{"formula": "UBi (uranium monobismuthide)", "sg": "Fm-3m, No. 225", "xc": "PBEsol+SOC", "DOS within ~0.2 eV of EF [states/eV per atom]": 3.178, "maximum spin magnetic moment on a single atom [μB]": 2.088, "maximum absolute site-resolved orbital moment m_orb [μB]": 3.455, "observed": "ordered moment 3 μB (for U)"}
{"formula": "PbSiC2", "sg": "Pmm2, No. 25", "xc": "r²SCAN", "DOS within ~0.2 eV of EF [states/eV per atom]": 0.303}
{"formula": "CrAg5P", "sg": "P4/mmm, No. 123", "case": "fixed CrPd5P cell", "xc": "r²SCAN", "DOS within ~0.2 eV of EF [states/eV per atom]": 0.373, "DOS spin polarization near EF [%]": 16.97, "maximum spin magnetic moment on a single atom [μB]": 3.634}
{"formula": "LaC2 (lanthanum dicarbide)", "sg": "Fm-3m, No. 225", "xc": "HSEsol", "DOS within ~0.2 eV of EF [states/eV per atom]": 0.698, "average band velocity magnitude at EF [10⁵ m/s]": 6.531}
{"formula": "In2AgAu3Sn3", "sg": "P3m1", "xc": "HSE", "remark": "doubtful", "DOS within ~0.2 eV of EF [states/eV per atom]": 0.260}
{"formula": "PtNi4", "sg": "I4/mmm", "xc": "r²SCAN+rVV10", "DOS within ~0.2 eV of EF [states/eV per atom]": 1.267, "DOS spin polarization near EF [%]": -74.33, "maximum spin magnetic moment on a single atom [μB]": 0.817, "orbital magnetic moment μL of the most magnetic species [μB]": 0.053}
{"formula": "Co6PdRu", "sg": "Pmm2, No. 25", "xc": "PBEsol+SOC", "DOS within ~0.2 eV of EF [states/eV per atom]": 1.127, "maximum spin magnetic moment on a single atom [μB]": 1.654, "maximum absolute site-resolved orbital moment m_orb [μB]": 0.072}
{"formula": "Hf3S2Te4", "sg": "P3m1, No. 156", "xc": "r²SCAN+rVV10", "DOS within ~0.2 eV of EF [states/eV per atom]": 0.150}
{"formula": "NbPt3", "sg": "Pm-3m, No. 221", "case": "-0.75% axial strain in the [001] direction", "xc": "HSE", "DOS within ~0.2 eV of EF [states/eV per atom]": 1.085, "average band velocity magnitude at EF [10⁵ m/s]": 3.089}
{"formula": "HfTiZr4Si4", "sg": "P4/m", "case": "+2% biaxial strain in the (001) plane", "xc": "WC", "DOS within ~0.2 eV of EF [states/eV per atom]": 0.898}
{"formula": "Lu4CO3", "sg": "Cmmm, No. 65", "case": "-1.5% isotropic strain within the (001) plane", "xc": "GGA-PBEsol", "DOS within ~0.2 eV of EF [states/eV per atom]": 0.246, "E_strained − E_unstrained [meV atom⁻¹]": 7.005, "direction-averaged in-plane stress σip (positive for tension) [GPa]": -5.550}
{"formula": "half-Heusler DyAuPb", "xc": "DFT-LDA", "DOS within ~0.2 eV of EF [states/eV per atom]": 5.893, "average band velocity magnitude at EF [10⁵ m/s]": 0.317, "DOS spin polarization near EF [%]": -96.30, "maximum spin magnetic moment on a single atom [μB]": 4.698}
{"formula": "PtBiSe", "sg": "Pmn2_1, No. 31", "xc": "BEEF-vdW", "DOS within ~0.2 eV of EF [states/eV per atom]": 0.554}
{"formula": "AlB2-type TaB2", "sg": "P6/mmm", "case": "+1.2% shear strain between [0001] and [11-20]", "xc": "GGA-PBEsol", "DOS within ~0.2 eV of EF [states/eV per atom]": 0.327, "average band velocity magnitude at EF [10⁵ m/s]": 8.868, "E_strained − E_unstrained [meV atom⁻¹]": 0.986, "shear stress [GPa]": 2.831}
{"formula": "HfTi2Cr2N5", "sg": "R3m, No. 160", "case": "-3.6% isotropic strain within the (10-10) plane", "xc": "LDA (VWN)", "DOS within ~0.2 eV of EF [states/eV per atom]": 0.449, "DOS spin polarization near EF [%]": 7.31, "maximum spin magnetic moment on a single atom [μB]": 1.883}
{"formula": "Ti2CrCoPt2Al2", "sg": "Pmmm, No. 47", "case": "+1.5% axial strain in the [100] direction", "xc": "r²SCAN", "remark": "doubtful", "DOS within ~0.2 eV of EF [states/eV per atom]": 0.330, "DOS spin polarization near EF [%]": 93.33, "maximum spin magnetic moment on a single atom [μB]": 1.511}
{"formula": "Mn2PtPdNi2", "sg": "P4/mmm", "case": "at 2 GPa", "xc": "GGA-PBEsol", "DOS within ~0.2 eV of EF [states/eV per atom]": 1.063, "DOS spin polarization near EF [%]": -16.75, "maximum spin magnetic moment on a single atom [μB]": 3.541, "orbital magnetic moment μL of the most magnetic species [μB]": 0.007}
{"formula": "FeMg6Ge2", "sg": "P-62m, No. 189", "case": "-3% isotropic strain within the (11-20) plane", "xc": "BEEF-vdW", "DOS within ~0.2 eV of EF [states/eV per atom]": 0.367, "DOS spin polarization near EF [%]": -10.85, "maximum spin magnetic moment on a single atom [μB]": 2.020}
{"formula": "PbS2 (lead(IV) sulfide)", "sg": "Fm-3m, No. 225", "xc": "GGA-PBEsol", "DOS within ~0.2 eV of EF [states/eV per atom]": 1.445, "average band velocity magnitude at EF [10⁵ m/s]": 3.344}
{"formula": "TiVSTe3", "sg": "P3m1, No. 156", "xc": "rVV10", "DOS within ~0.2 eV of EF [states/eV per atom]": 0.655, "DOS spin polarization near EF [%]": 50.61, "maximum spin magnetic moment on a single atom [μB]": 1.322}
{"formula": "LaCo2", "sg": "Fd-3m", "case": "no spin", "xc": "DFT-LDA", "DOS within ~0.2 eV of EF [states/eV per atom]": 1.414}
{"formula": "Hg4ZnTe5", "sg": "R-3m, No. 166", "xc": "GGA-PBEsol", "DOS within ~0.2 eV of EF [states/eV per atom]": 0.539}
{"formula": "RuCo3Ag", "sg": "R3m", "case": "at 4 GPa", "xc": "GGA-PBEsol", "DOS within ~0.2 eV of EF [states/eV per atom]": 1.155, "DOS spin polarization near EF [%]": -33.98, "maximum spin magnetic moment on a single atom [μB]": 1.673}
{"formula": "Ta7Ru", "sg": "I4/mmm, No. 139", "xc": "HSE12", "DOS within ~0.2 eV of EF [states/eV per atom]": 0.610}